Simulation summary

1. Pt₃GeS₄ [No. 25]: r²SCAN+rVV10 theoretical band gap 0.00 eV
2. C14 Mo₂Co₃Si: HSE12s density of states within about 0.4 eV of the Fermi level 0.497 states/eV per atom
3. C₂H₂N₄O₁₂ [No. 14], ε_biax = +1.2% in the (010) plane: r²SCAN+D3(BJ) lattice constant a 7.699 Å, lattice constant b 7.227 Å, lattice constant c 8.286 Å, density 1.993 g/cm³, mean distance to the nearest neighbour 1.214 Å, shortest distance from O to its first shell of neighbours 1.188 Å; vs experimental value: C2H2N4O12 (P21/c): a = 7.549, b = 7.3, c = 8.376 Å (single crystal, 173 K, single-crystal X-ray diffraction, on the paper's own axes)
4. NaMgSbI₆ [No. 149]: MN15-L theoretical smallest direct gap 2.607 eV
5. MnCr2Co3 [C2/m]: MACE-MPA-0 (machine-learned potential) lowest optical phonon at the zone centre (negative if imaginary) 118.8 cm⁻¹
6. 1T-Gd₂CCl₂ [No. 164]: LDA+U (remark: doubtful: the gap is so narrow that the bands may be inverted) electron effective mass 0.24 electron masses
7. NiCu₉ [No. 8]: MACE-MPA-0 (machine-learned potential) formation energy 0.01 eV per atom
8. YMnNiP2 [I-4m2]: PBEsol+SOC density of states within about 0.2 eV of the Fermi level 0.753 states/eV per atom
9. C₅₂H₄₆O₄ [No. 2], pressurized to 4 GPa: rVV10 lattice constant a 8.135 Å, lattice constant b 8.784 Å, lattice constant c 11.25 Å, density 1.540 g/cm³, mean distance to the nearest neighbour 1.133 Å, shortest distance from H to its first shell of neighbours 0.999 Å; vs experimental value: C52H46O4 (P-1): a = 8.924, b = 9.155, c = 11.963 Å (single crystal, 100 K, single-crystal X-ray diffraction, on the paper's own axes)
10. Cu5Co3Ni6 [Cm]: EAM (force field) (remark: without LO-TO splitting) highest zone-center phonon 297 cm⁻¹
11. HfZr₄Se₅Te₅ [No. 156]: r²SCAN+rVV10 density of states within about 0.4 eV of the Fermi level 0.220 states/eV per atom
12. C₂₈H₂₂O₂S₄ [No. 14], pressurized to 1.5 GPa: RS-DDH theoretical band gap 1.85 eV
13. ZrW₂TaC₄ [No. 12]: r²SCAN formation energy -0.39 eV per atom
14. Na₂SiSe₃ [No. 36]: SCAN (remark: doubtful: the cell isn't fully relaxed) electron effective mass 0.33 electron masses
15. Cs2MnBr4 [I4/mmm]: HSE (remark: not the ground state) magnetic moment 0.71 μB per atom
16. C₃₄H₃₀N₄S₂ [No. 2], pressurized to 4 GPa: revM06 (remark: doubtful) theoretical smallest direct gap 2.092 eV
17. NiAs-type PtSb [P63/mmc]: GGA-PBEsol volume 20.6 Å³ per atom; vs experimental value: volume 20.10 Å³/atom (diffraction)
18. CrIr₃ [No. 221], +1.5% [111] uniaxial strain, lateral dimensions fixed: LDA theoretical band gap 0.00 eV
19. FeB4 [Pnnm], -3% biaxial strain in the (001) plane: r²SCAN density of states within about 0.2 eV of the Fermi level 0.306 states/eV per atom, energy relative to the unstrained cell 29.81 meV/atom, mean in-plane stress, positive in tension -23.31 GPa
20. HoFe₃B₂ [No. 191]: HSE spin polarisation near the Fermi level -53.32 %, largest spin moment on one atom 3.403 μB
21. Al₃B₂As₄Sb [No. 8]: evGW@r²SCAN theoretical smallest direct gap 1.769 eV
22. Fe2PtPd [Pmmm]: LDA magnetic moment 1.59 μB per atom
23. SrSnZr₂O₆ [No. 146]: HSE electron effective mass 2.04 electron masses
24. beta-BeO, -2% uniaxial strain parallel to [100]: r²SCAN electron effective mass 0.58 electron masses